Relaxed structures from a DFT study of 2H-WS2 (P63/mmc) with Ru on 4.17% of the W sites (7.7×10²⁰ cm⁻³); bulk layered crystal, periodic array of neutral dopants, at the undoped r2SCAN+rVV10 lattice

They can include metastable forms, forms that only their symmetry keeps from distorting, and reference structures, such as a clean host or a free molecule. Many lattices were held, and may come from another functional.

A doped cell (1 Ru, 48 S and 23 W atoms), relaxed in r2SCAN+rVV10 on the undoped crystal's lattice:
72
Lattice="0 -10.9829 0 -9.5115 -5.4914 0 0 0 -12.4942" pbc="T T T"
S -7.698 -10.2 -11.175
S -6.374 -7.316 -10.953
S -0.022 -7.296 -10.953
S -7.939 -15.535 -10.94
S -6.316 -12.83 -10.946
S -4.729 -10.081 -10.946
S -1.586 -10.072 -10.927
S -3.198 -7.323 -10.94
S -4.752 -4.574 -10.927
S -3.142 -1.847 -10.906
S -9.503 -7.376 -10.837
S -1.534 -4.556 -10.837
W -6.347 -14.642 -9.367
W -7.917 -11.862 -9.439
W -4.745 -11.904 -9.375
W -6.367 -9.178 -9.439
W -3.175 -9.148 -9.367
W -0.008 -9.127 -9.372
W -7.943 -6.374 -9.372
W -4.782 -6.412 -9.372
W -1.622 -6.408 -9.372
W -1.582 -11.876 -9.327
W -3.188 -3.675 -9.327
Ru -0.151 -3.574 -9.158
S -7.974 -10.04 -7.889
S -7.939 -15.529 -7.799
S -9.501 -12.77 -7.833
S -6.362 -12.791 -7.831
S -3.184 -12.806 -7.774
S -4.786 -10.061 -7.831
S -1.592 -10.028 -7.788
S -6.373 -7.352 -7.833
S -3.203 -7.326 -7.799
S -4.793 -4.59 -7.788
S -1.652 -4.613 -7.743
S -0.002 -1.754 -7.743
S -9.503 -14.649 -4.688
S -7.916 -11.903 -4.69
S -4.746 -11.904 -4.687
S -9.5 -9.159 -4.69
S -6.332 -9.159 -4.69
S -3.162 -9.159 -4.688
S -7.917 -6.411 -4.688
S -4.747 -6.412 -4.688
S -1.577 -6.413 -4.688
S -6.331 -3.666 -4.688
S -3.162 -3.665 -4.686
S -1.577 -0.92 -4.686
W -9.502 -12.818 -3.124
W -6.332 -12.819 -3.122
W -7.915 -10.074 -3.121
W -4.747 -10.073 -3.122
W -1.576 -10.073 -3.121
W -9.502 -7.328 -3.124
W -6.332 -7.328 -3.124
W -3.162 -7.327 -3.122
W -7.917 -4.581 -3.122
W -4.746 -4.582 -3.121
W -1.575 -4.581 -3.124
W -3.161 -1.836 -3.12
S -9.502 -14.648 -1.556
S -7.918 -11.906 -1.558
S -4.747 -11.903 -1.554
S -9.501 -9.158 -1.558
S -6.33 -9.156 -1.558
S -3.161 -9.158 -1.556
S -7.918 -6.413 -1.556
S -4.747 -6.413 -1.556
S -1.576 -6.41 -1.556
S -6.332 -3.667 -1.556
S -3.159 -3.668 -1.554
S -1.573 -0.922 -1.554

A doped cell (1 Ru, 48 S and 23 W atoms, net moment 2 μB), relaxed in r2SCAN+rVV10 on the undoped crystal's lattice:
72
Lattice="0 -10.9829 0 -9.5115 -5.4914 0 0 0 -12.4942" pbc="T T T"
S -7.929 -15.55 -10.944
S -6.332 -12.816 -10.944
S -7.935 -10.063 -10.909
S -4.749 -10.074 -10.944
S -1.583 -10.059 -10.944
S -6.344 -7.324 -10.935
S -3.179 -7.324 -10.944
S 0 -7.318 -10.935
S -4.762 -4.583 -10.944
S -1.576 -4.571 -10.909
S -3.167 -1.832 -10.935
S 0 -1.841 -10.909
W -7.912 -11.924 -9.371
W -4.752 -11.9 -9.371
W -1.6 -11.873 -9.371
W -6.311 -9.152 -9.371
W -3.17 -9.152 -9.371
W 0 -9.148 -9.371
W -7.911 -6.381 -9.371
W -4.759 -6.409 -9.371
W -1.6 -6.432 -9.371
W -6.341 -3.661 -9.371
W -3.2 -3.661 -9.371
Ru 0 -3.661 -9.371
S -7.929 -15.55 -7.797
S -6.332 -12.816 -7.797
S -7.935 -10.063 -7.832
S -4.749 -10.074 -7.797
S -1.583 -10.059 -7.797
S -6.344 -7.324 -7.807
S -3.179 -7.324 -7.797
S 0 -7.318 -7.807
S -4.762 -4.583 -7.797
S -1.576 -4.571 -7.832
S -3.167 -1.832 -7.807
S 0 -1.841 -7.832
S -7.926 -11.897 -4.69
S -4.755 -11.898 -4.689
S -6.341 -9.153 -4.69
S -3.17 -9.152 -4.689
S 0 -9.152 -4.689
S -7.927 -6.407 -4.69
S -4.756 -6.407 -4.689
S -1.586 -6.406 -4.69
S -6.341 -3.661 -4.689
S -3.17 -3.662 -4.69
S 0 -3.661 -4.69
S -1.584 -0.915 -4.69
W -6.341 -12.813 -3.124
W -7.927 -10.067 -3.124
W -4.756 -10.068 -3.124
W -1.585 -10.068 -3.124
W -6.342 -7.322 -3.124
W -3.17 -7.322 -3.124
W 0 -7.321 -3.124
W -7.926 -4.576 -3.124
W -4.756 -4.576 -3.124
W -1.585 -4.576 -3.124
W -3.17 -1.831 -3.124
W 0 -1.831 -3.124
S -7.926 -11.897 -1.557
S -4.755 -11.898 -1.558
S -6.341 -9.153 -1.557
S -3.17 -9.152 -1.558
S 0 -9.152 -1.558
S -7.927 -6.407 -1.557
S -4.756 -6.407 -1.558
S -1.586 -6.406 -1.557
S -6.341 -3.661 -1.558
S -3.17 -3.662 -1.557
S 0 -3.661 -1.558
S -1.584 -0.915 -1.557

A doped cell (1 Ru, 48 S and 23 W atoms), relaxed in r2SCAN+rVV10 on the undoped crystal's lattice:
72
Lattice="0 -10.9829 0 -9.5115 -5.4914 0 0 0 -12.4942" pbc="T T T"
S -9.507 -12.875 -10.955
S -6.323 -12.821 -10.958
S -3.178 -7.329 -10.957
S -9.506 -7.218 -10.979
S -8.027 -10.069 -10.866
S -4.777 -10.082 -10.942
S -1.607 -10.057 -10.939
S -6.348 -7.342 -10.93
S -7.894 -4.566 -10.939
S -4.724 -4.59 -10.941
S -1.473 -4.578 -10.864
S -3.152 -1.852 -10.93
W -9.506 -14.662 -9.373
W -7.942 -12.007 -9.375
W -4.753 -11.908 -9.373
W -1.565 -11.873 -9.373
W -6.36 -9.182 -9.374
W -3.199 -9.145 -9.373
Ru -9.507 -8.888 -9.373
W -1.559 -6.516 -9.374
W -7.936 -6.382 -9.373
W -4.748 -6.416 -9.373
W -6.302 -3.654 -9.373
W -3.142 -3.691 -9.373
S -8.028 -10.07 -7.884
S -1.473 -4.578 -7.882
S -9.506 -12.875 -7.793
S -6.324 -12.82 -7.79
S -4.777 -10.082 -7.805
S -1.606 -10.057 -7.808
S -6.349 -7.343 -7.816
S -3.178 -7.329 -7.789
S -9.506 -7.218 -7.768
S -7.895 -4.566 -7.808
S -4.725 -4.59 -7.804
S -3.153 -1.851 -7.816
S -6.34 -14.633 -4.691
S -7.927 -11.887 -4.692
S -4.755 -11.888 -4.691
S -1.586 -11.887 -4.691
S -6.343 -9.143 -4.693
S -3.172 -9.142 -4.691
S 0 -9.143 -4.691
S -7.925 -6.395 -4.691
S -4.756 -6.397 -4.691
S -1.585 -6.395 -4.692
S -3.169 -3.652 -4.693
S 0 -3.649 -4.692
W -7.926 -15.549 -3.125
W -6.341 -12.803 -3.125
W -3.17 -12.804 -3.125
W -7.928 -10.056 -3.126
W -4.757 -10.058 -3.126
W -1.586 -10.057 -3.125
W -6.341 -7.313 -3.125
W -3.171 -7.311 -3.126
W 0 -7.312 -3.126
W -4.755 -4.566 -3.125
W -1.584 -4.565 -3.125
W 0 -1.819 -3.125
S -6.34 -14.633 -1.56
S -7.927 -11.887 -1.559
S -4.755 -11.888 -1.56
S -1.586 -11.887 -1.56
S -6.343 -9.143 -1.558
S -3.172 -9.142 -1.56
S 0 -9.143 -1.56
S -7.925 -6.395 -1.56
S -4.756 -6.397 -1.56
S -1.585 -6.395 -1.559
S -3.169 -3.652 -1.558
S 0 -3.649 -1.559
